Simulation summary

With r2SCAN, we obtain for ScTaOs2 [Fm-3m] an enthalpy of formation of -0.61 eV atom⁻¹. With r²SCANh, we obtain for BaAc2SeF6 [P-3m1] an enthalpy of formation of -4.17 eV atom⁻¹. Calculations on Rb3AuC4 [I4/mmm] with r2SCAN yield an enthalpy of formation of 0.19 eV atom⁻¹. With r²SCAN+U+rVV10, we obtain for Bi2MnFeO6 [Cm] an enthalpy of formation of -1.57 eV atom⁻¹. With PBE, we obtain for SmIrGe [Pnma] an enthalpy of formation of -0.85 eV atom⁻¹. With r2SCAN, we obtain for Cs6KO2I [Fm-3m] an enthalpy of formation of -0.90 eV atom⁻¹. Calculations on K7Te8 [P2/m] with r2SCAN yield an enthalpy of formation of -0.89 eV atom⁻¹. With r2SCAN, we obtain for IrP2 [P21/c] an enthalpy of formation of -0.83 eV atom⁻¹. Calculations on Ba4Co6O13 [I-43m] with r²SCAN+U yield an enthalpy of formation of -1.80 eV atom⁻¹. Calculations on MgZnP4 [Pc] with r²SCANh yield an enthalpy of formation of -0.40 eV atom⁻¹. Calculations on CsPbO(CO3) [P-6] with r2SCAN yield an enthalpy of formation of -1.47 eV atom⁻¹. With r2SCAN, we obtain for TlBi [P4/mmm] an enthalpy of formation of 0.02 eV atom⁻¹. With r2SCAN, we obtain for Rb2Ba(O2)2 [Fddd] an enthalpy of formation of -1.51 eV atom⁻¹. Calculations on Pb2FeVO6 [P4/mmm] with r²SCAN+U yield an enthalpy of formation of -1.74 eV atom⁻¹. With r2SCAN, we obtain for PuCrH9 [P-6m2] an enthalpy of formation of -0.12 eV atom⁻¹. Calculations on CaBe2N2 [Pnma] with r2SCAN yield an enthalpy of formation of -1.12 eV atom⁻¹. Calculations on SbSBr [R-3m] with rev-vdW-DF2 yield an enthalpy of formation of -0.42 eV atom⁻¹. With r²SCAN+rVV10, we obtain for Gd2Y3P4 [R-3m] an enthalpy of formation of -1.63 eV atom⁻¹. With PBE, we obtain for Y2ScAs2 [P4/mbm] an enthalpy of formation of -1.22 eV atom⁻¹. With r2SCAN, we obtain for KIrCl4F2 [C2/c] an enthalpy of formation of -1.36 eV atom⁻¹. Calculations on La3Al2Si2O5 [Cmmm] with PBE yield an enthalpy of formation of -2.37 eV atom⁻¹. Calculations on ZnFe5O8 [P2221] with r²SCAN+U yield an enthalpy of formation of -1.67 eV atom⁻¹. With r2SCAN, we obtain for Sr2MnTeO6 [Fm-3m] an enthalpy of formation of -2.31 eV atom⁻¹. With PBE, we obtain for YAuPb [F-43m] an enthalpy of formation of -0.70 eV atom⁻¹. Calculations on TlRu(PO4)2 [R-3] with r2SCAN yield an enthalpy of formation of -1.80 eV atom⁻¹. Calculations on Sr2CrF6 [I4/mmm] with r²SCAN+U yield an enthalpy of formation of -3.60 eV atom⁻¹. With r2SCAN, we obtain for PdCu4Zn2Sn [R3m] an enthalpy of formation of -0.12 eV atom⁻¹. With r2SCAN, we obtain for Y2Fe9Si8 [R-3m] an enthalpy of formation of -0.41 eV atom⁻¹. With r2SCAN, we obtain for CdGa2S4 [P-42c] an enthalpy of formation of -0.82 eV atom⁻¹. Calculations on BeCr3O6 [Pmn21] with r²SCAN+U yield an enthalpy of formation of -2.42 eV atom⁻¹. With r2SCAN, we obtain for LiUHf2N4 [I4/mmm] an enthalpy of formation of -1.60 eV atom⁻¹. With r2SCAN, we obtain for geversite (PtSb2) an enthalpy of formation of -0.53 eV atom⁻¹. When PtSb2 (Pa-3) is measured, the formation enthalpy is -159.6 kJ/mol (powder, high-temperature direct synthesis calorimetry).